DFT results

According to PBE, the scandium cadmium tin carbide Sc4CdSnC2 [P-6m2] has a volume of 18.5 Å³ per atom.
According to MACE-MPA-0 (machine-learned potential), Si4C3Ge [Cm] has a volume of 12.9 Å³ per atom.
According to PET-OMAD-S (machine-learned potential), 30R-zinc sulphide (starting from R3m structure 1) has a volume of 19.2 Å³ per atom. Measurements on ZnS (P63mc) find a volume of 19.81 Å³/atom (diffraction).
According to PBEsol, the rubidium lead oxide Rb2PbO2 [P212121] has a volume of 24.6 Å³ per atom.